First-principles data

Q: What does LDA give for TiS3 (space group P2_1/m, monoclinic) (+4.5% [010]/[001] shear strain) (remark: doubtful: the gap is so narrow that the bands may be crossed or inverted)?
A: The calculated minimum direct band gap is 0.117 eV.
In the lab, unstrained TiS3 (P21/m) shows a band gap of 1.3 eV.

Q: What does rVV10 give for CH6BF4N3 (space group R3m, rhombohedral) (at 3 gigapascals)?
A: The volume per atom is 7.9 Å3/atom.
As measured, CH6BF4N3 (R3m) at ambient pressure has a volume of 9.73 Å³/atom (diffraction).

Q: What does LDA give for V5Hf (space group Cmmm, orthorhombic)?
A: The average DOS within approximately ±0.2 eV of the Fermi level is 1.701 states/eV per atom.

Q: What does MACE-MPA-0 (machine-learned potential) give for WIn2O6 (space group I-42m, tetragonal)?
A: The lowest optical phonon frequency at Γ (imaginary shown as negative) is 67.69 1/cm.

Q: What does BLYP give for SrIrIn (space group Pnma)?
A: The calculated band-gap energy is 0.00 eV.

Task: estimate the PBEsol+SOC result for CsVAs2O7 (space group C2).
Answer: net magnetic moment μ 0.18 Bohr magnetons per atom

Q: What does MACE-MPA-0 (machine-learned potential) give for Zn3In3Si2TaO14 (space group P321, trigonal) (remark: without LO-TO splitting)?
A: The highest optical phonon frequency at Γ is 966 1/cm.

Task: estimate the PBEsol result for Ti3HfSiC2 (space group Cmcm, orthorhombic).
Answer: θ_D from elastic constants 579.3 K

Task: estimate the PBEsol result for double perovskite WMnBa2O6 (remark: not the ground state; without LO-TO splitting).
Answer: highest optical phonon frequency at Γ 755 1/cm
Experiment gives it a highest zone-centre phonon of 810 cm⁻¹ (powder, Raman).

Task: estimate the LDA result for Heusler SnCo2Mn (+3% [110] uniaxial strain).
Answer: volume per atom 12.6 Å3/atom
As measured, unstrained SnCo2Mn (Fm-3m) has a volume of 13.57 Å³/atom (diffraction).

Task: estimate the r2SCAN result for BaCa2Cd (space group Cmcm).
Answer: volume per atom 41.4 Å3/atom

Q: What does MACE-MPA-0 (machine-learned potential) give for Ru4MnGe3 (space group I4/mmm, tetragonal)?
A: The formation energy per atom is -0.28 eV/atom.

Q: What does LDA give for SnZn3Ir4 (space group I4/mmm, tetragonal)?
A: The average DOS within approximately ±0.2 eV of the Fermi level is 0.252 states/eV per atom, the Hill shear modulus is 98.63 GPa, the polycrystalline Young's modulus (Hill) is 261.3 GPa, the elastic stiffness c11 is 393.4 GPa, the elastic stiffness c12 is 147.6 GPa and the elastic stiffness c13 is 200.6 GPa.

Q: What does r2SCAN give for PdCo2Fe4Mn (space group P4/mmm, tetragonal)?
A: The formation energy per atom is -0.03 eV/atom.

Q: What does HSE06 give for KFeSe2 (space group C2/c)?
A: The calculated minimum direct band gap is 2.221 eV and the maximum local spin moment is 3.623 μ_B.
As measured, it has an ordered moment of 3 μB (for Fe, moment perpendicular to chain).

Q: What does BLYP+D3(BJ) give for GaIn4AsSb4 (space group Imm2, orthorhombic) (remark: doubtful: it includes the strain energy of another functional's geometry)?
A: The formation energy per atom is -0.08 eV/atom.

Task: estimate the PBEsol result for an isolated sheet of AmOBr.
Answer: formation energy per atom -2.62 eV/atom

Task: estimate the LDA result for rocksaline MoMgN2 (+1% [11-20] uniaxial strain).
Answer: electron effective mass 0.58 m0

Task: estimate the B1WC result for MnScCsI6 (space group P312, trigonal) (under biaxial strain of +3% in the (0001) plane, other dimensions fixed).
Answer: calculated band-gap energy 3.11 eV

Task: estimate the PBEsol result for MnAu4Se4 (space group I-42m, tetragonal).
Answer: formation energy per atom 0.05 eV/atom

Task: estimate the WC result for SnSi4C5 (space group Cm, monoclinic).
Answer: calculated minimum direct band gap 1.319 eV

Q: What does LDA (VWN) give for MnCsSb (space group P4/nmm, tetragonal)?
A: The net magnetic moment μ is 0.00 Bohr magnetons per atom.

Task: estimate the PBEsol result for Pd5FeV2 (space group P-4m2, tetragonal) (remark: doubtful).
Answer: calculated band-gap energy 0.00 eV

Q: What does SevenNet-l3i5 (machine-learned potential) give for In9CeCa2 (space group I4/mmm, tetragonal) (remark: without LO-TO splitting)?
A: The highest optical phonon frequency at Γ is 136 1/cm.

Task: estimate the PBEsol result for SrCuIn3 (space group I4mm).
Answer: volume per atom 24.2 Å3/atom

Q: What does sX-LDA give for Sn2FeBa3O9 (space group P-3m1, trigonal) (at 5 gigapascals)?
A: The calculated band-gap energy is 0.00 eV.

Q: What does r2SCAN give for Co4Al3Ni3 (space group P3m1)?
A: The net magnetic moment μ is 0.81 Bohr magnetons per atom.

Task: estimate the EAM (force field) result for AgCo6 (space group C2/m, monoclinic).
Answer: Hill shear modulus 44.38 GPa, polycrystalline Young's modulus (Hill) 121.9 GPa, Voigt-Reuss-Hill Poisson ratio ν_VRH 0.374, polycrystalline longitudinal sound velocity 4.942 km/s, transverse sound velocity v_t of the polycrystalline aggregate 2.219 km/s and θ_D from elastic constants 324.2 K

Task: estimate the PBEsol result for GaCu8 (space group I4/mmm, tetragonal).
Answer: formation energy per atom -0.05 eV/atom

Q: What does PBEsol give for CdBe3S3Se (space group Pmm2)?
A: The calculated band-gap energy is 2.45 eV.

Q: What does PBEsol give for Pb4Ni3 (space group C2/m, monoclinic) (at the lattice parameters of Ni3Sn4)?
A: The average DOS within approximately ±0.2 eV of the Fermi level is 0.460 states/eV per atom.

Q: What does MVS give for TiVMn4 (space group P-3m1) (on the lattice of TiNbMn4)?
A: The average DOS within approximately ±0.4 eV of the Fermi level is 1.409 states/eV per atom.